crystal	space group	system	lab value	theory	remark	result
WNbTiN3	Imm2	-	-	PBE	-	average volume per atom 10.2 Å³ per atom
TaTiS4	Cmmm	-	-	revPBE	-	density of states within about 0.2 eV of the Fermi energy 0.474 states/eV per atom
Pb2TiS4Se2	P-3m1	in the unit cell of TiSn2S4Se2	-	PBE+D3(BJ)	-	mean nearest-neighbor separation 2.638 angstrom; average of the 6 shortest interatomic distances from the Pb site 2.823 angstrom
TiSiC2	P3m1	-	-	PBE	-	heat of formation -0.16 eV per atom
ordered WS0.5Se1.5	-	ultrathin sheet	-	PBEsol	doubtful	electron affinity 3.43 eV
Ge2SbAlTe5	P3m1	biaxial ε∥ = +1%, (0001) plane	-	LDA	-	average volume per atom 27.4 Å³ per atom
SnGeSb2Te5	Cm	biaxial ε∥ = +2%, (010) plane	-	PBEsol	doubtful	strain energy Es 6.050 meV per atom
Pb2SSe	Amm2	-	PbS0.5Se0.5 (alloy, Fm-3m): band gap 0.33 eV (300 K)	HSE06@PBE	-	computed E_gap 1.25 eV
ZrPCl	P3m1	-	-	PBE+D3(BJ)	-	B0 34 GPa
V3MnLi2O8	R3m	-	-	PBE	-	average volume per atom 10.3 Å³ per atom
Zr3Hf3N4O6	Cm	+1% axial strain in the [010] direction	-	r²SCAN	-	strain energy Es 0.974 meV per atom; uniaxial normal stress (compression negative) 2.360 GPa
aluminium nitride	F-43m	-	AlN (wurtzite, P63mc): formation enthalpy -318.4 kJ/mol (300 K)	r²SCAN	-	heat of formation -1.59 eV per atom
RuTiSr2O6	I4/m	(100) in-plane biaxial strain of -3.6%, no out-of-plane cell relaxation	-	PBE	-	computed E_gap 0.00 eV
ZrAu2PbSe4	Imm2	-	-	PBE	-	heat of formation -0.39 eV per atom
Ni3Au3Sn2	R-3m	-	-	AM05	-	density of states within about 0.2 eV of the Fermi energy 0.480 states/eV per atom
tin(II) oxide	Pmn2_1	[001] axis strained by +2%, remaining dimensions unchanged	unstrained SnO (P4/nmm): smallest direct gap 2.5 eV	HSE06+D3(BJ)	-	computed Eg^dir 2.645 eV
Hf2IrAgSn2	R3m	-	-	PET-OMat-S+D3(BJ) (machine-learned potential)	-	heat of formation -0.46 eV per atom
AgInO	Cmme	-	-	r²SCAN	doubtful: it includes the strain energy of another functional's geometry	heat of formation -0.35 eV per atom
ordered MoSe0.5Te1.5	P3m1	-	-	rev-vdW-DF2	-	average electron effective mass 0.52 m_e
Au2CuIn	P4/mmm	+1% biaxial strain in the (001) plane	-	PET-MAD-S 1.6 (machine-learned potential)	-	strain energy Es 0.453 meV per atom; ⟨σ∥⟩ (tension positive) 0.439 GPa
t-tellurium	-	6 GPa	Te (P3221) at ambient pressure: volume 33.77 Å³/atom (diffraction)	vdW-DF-C09	-	average volume per atom 28.6 Å³ per atom
PdPtCs4F12	R-3m	-	-	PET-MAD-S 1.6 (machine-learned potential)	-	average volume per atom 20.3 Å³ per atom
Zr2LaNaO6	Imm2	-	-	HSE06	-	computed Eg^dir 5.440 eV
GaScIn2O6	P-6m2	-	-	MACE-MPA-0 (machine-learned potential)	-	arithmetic mean of the Voigt and Reuss shear moduli 63.38 GPa; VRH-averaged elastic modulus E 166.9 GPa; c11 240.2 GPa; c12 140.6 GPa; c13 95.58 GPa; c33 228.6 GPa
MnTiO2Br2	-	sheet	-	PBEsol	-	heat of formation -1.87 eV per atom
ordered Ca0.5Sr0.5O2	I422	-	-	GW (G0W0 from PBEsol)	-	computed Eg^dir 5.479 eV
Ga3As3N8	Pm	-	-	PET-OMat-S (machine-learned potential)	-	softest optical mode frequency at q = 0 (negative if unstable) 71.29 cm⁻¹
Ag2Cu3InSn2	Pm	+1% biaxial strain in the (100) plane	-	PET-OMAD-S (machine-learned potential)	-	average volume per atom 17.6 Å³ per atom
rhombohedral barium metatitanate	R3m	-	BaTiO3 (P4mm): formation enthalpy -1659.8 kJ/mol (298 K)	r²SCAN	-	heat of formation -3.41 eV per atom
NiAuPtFe	Pmmm	8 GPa	-	WC	-	net magnetic moment μ 0.00 μB/atom
GeSi2O6	C222	+1.6% axial strain in the [100] direction	-	PBE	-	computed Eg^dir 4.550 eV
LiKH2Te2	Pm	[001] axis strained by +1.6%, remaining dimensions unchanged	-	optB88-vdW	-	average electron effective mass 0.51 m_e